Comparing methods with experiment: lattice constant a

### Ba6EuF12Cl2 (P-6)
| source | value | notes |
|---|---|---|
| PBE+U | 10.64 Å | calculated |
| lab | 10.593 Å | diffraction |

### La2GeI2 (R-3m)
| source | value | notes |
|---|---|---|
| r2SCAN+D3(BJ) | 4.471 Å | calculated |
| HSE06+D3 | 4.477 Å | calculated |
| rev-vdW-DF2 | 4.455 Å | calculated |
| lab | 4.465 Å | diffraction |

### MgCu2-type TbAl2
| source | value | notes |
|---|---|---|
| PBEsol | 7.774 Å | calculated |
| lab | 7.87 Å | - |

### NaH3ZnO3 (P42bc)
| source | value | notes |
|---|---|---|
| HSE06 | 10.79 Å | calculated |
| lab | 10.831 Å | X-ray structure analysis |
| lab | 10.839 Å | 190 K |